DFT results

La₂NiO₄ in Cmce by HSE06, on the structure from r2SCAN+U → ε∞ 4.61
Dy₄Cu₃Sb₈ in I4̄2m, (001) surface by r²SCAN → Ead of N using r²SCAN 0.00 eV
Sr5Sn2N6 in C2/c by HSE → calculated band gap Eg 2.14 eV
Pb4Sb2Te7 in R-3m by r2SCAN+rVV10 → V/N 33.6 Å³ per atom
ThGe in Pnma by r²SCAN → V/N 25.9 Å³ per atom; vs lab value: ThGe (Fm-3m): volume 27.45 Å³/atom (diffraction)
Ca6TiO8 in Fm-3m by PBE0 → calculated direct band gap 6.01 eV, theoretical density 3.31 g/cm3, energy above the convex hull of competing phases 19 meV/atom
Y₂SiTe in R3̄m by r2SCAN+rVV10 → theoretical density 5.08 g/cm3, energy above the convex hull of competing phases 17 meV/atom, cohesive energy per atom 5.31 eV/atom, DOS at the Fermi level 0.12 per eV per atom
CaNiO₂ in R3̄m, neutral point defect Va_{O}, O-rich by r2SCAN+U → ΔEf 6.17 eV